Calculated properties

PET-OMAD-S+D3(BJ) (machine-learned potential) gives scrutinyite (lead(IV) oxide) a volume of 13.5 Å3/atom. Experiment gives it a volume of 13.49 Å³/atom (diffraction).
DFT-PBEsol gives monoclinic Ga3InO6 [No. 8] a volume of 11.5 Å3/atom.